PaIBr₃ (C2/m, #12)
functional: r2SCAN+rVV10
net magnetic moment μ: 0.00 μ_B/atom

WMnZn₂N₄ (I4̄2m, #121)
functional: DFT (r2SCAN)
net magnetic moment μ: 0.00 μ_B/atom

Cr₂Sr₃O₈ (P1̄, #2)
functional: r2SCAN+U
net magnetic moment μ: 0.15 μ_B/atom
lab value: Cr2Sr3O8 (monoclinic, orbitally ordered, C2/c): saturation moment per atom 0.1515 μB (single crystal, in a saturating field, 1.5 K, pulsed high-field magnetisation)

CuCoIrO6 (P31c)
functional: r2SCAN+U
net magnetic moment μ: 0.00 μ_B/atom

CuKCl₂F (I4/mcm, #140)
functional: DFT (r2SCAN)
net magnetic moment μ: 0.00 μ_B/atom

TiV2PtN (P4/mmm)
functional: DFT (r2SCAN)
net magnetic moment μ: 0.00 μ_B/atom

U₂MgK₂Te₆ (C2/m, #12)
functional: r2SCAN+rVV10
net magnetic moment μ: 0.36 μ_B/atom

OsCs₄O₄ (I4/m, #87)
functional: DFT (r2SCAN)
net magnetic moment μ: 0.00 μ_B/atom